KCsSiTe2Se in C2/m, No. 12 was studied in r²SCAN+rVV10, where its electrons per atom (filled shells, Cs 5p) equals 6.0, its band centre from the valence band top (filled shells, Cs 5p) equals -8.20 eV, its electrons per atom (filled shells, K 3p) equals 6.0, its band centre from the valence band top (filled shells, K 3p) equals -13.81 eV, its electrons per atom (filled shells, Si 3p) equals 2.4 and its electrons per atom (filled shells, Te 5s) equals 1.8.

Within r2SCAN meta-GGA, LuAg2 intermetallic in I4/mmm, No. 139 is found to have a mean Bader charge (Lu) of 1.62 e and a mean Bader charge (Ag) of -0.81 e.

Sc3Ni2Ga3 in P-62m was studied in r2SCAN meta-GGA, where its electrons per atom (filled shells, Sc 3d) equals 1.9, its band centre from the Fermi level (filled shells, Sc 3d) equals -2.06 eV, its electrons per atom (filled shells, Ni 3d) equals 8.9, its band centre from the Fermi level (filled shells, Ni 3d) equals -2.12 eV, its electrons per atom (filled shells, Ga 4s) equals 1.2 and its band centre from the Fermi level (filled shells, Ga 4s) equals -6.52 eV.

Within r2SCAN meta-GGA, NaCO2Cl in C2/m is found to have a calculated band gap of 5.27 eV.

Within r2SCAN meta-GGA, zirconium fluoride (ZrF4) in I41/amd, No. 141 is found to have a mean Bader charge (Zr) of 2.90 e and a mean Bader charge (F) of -0.73 e.

calcium chloride (CaCl2) in P42/mnm, No. 136 was studied in r²SCAN+rVV10, where its volume equals 28.0 Å³ per atom. Measurements on CaCl2 (Pnnm) find a volume of 28.09 Å³/atom (diffraction).

Within r²SCAN+U, sodium thallium neptunium bromide (Na2TlNpBr6) in R3, No. 146 is found to have an electrons per atom (filled shells, Br 4p) of 5.5 and a band centre from the valence band top (filled shells, Br 4p) of -2.32 eV.

Mg30ZnNiO32 in P4/mmm was studied in r²SCAN+U, where its field gradient Vzz (Zn) equals 0.55 ×10²¹ V/m², its field gradient's asymmetry (Zn) equals 0.00, its quadrupole coupling size (Zn) equals 1.63 MHz, its highest NQR line (Zn) equals 0.489 MHz, its field gradient Vzz (Ni) equals -0.64 ×10²¹ V/m² and its field gradient's asymmetry (Ni) equals 0.00.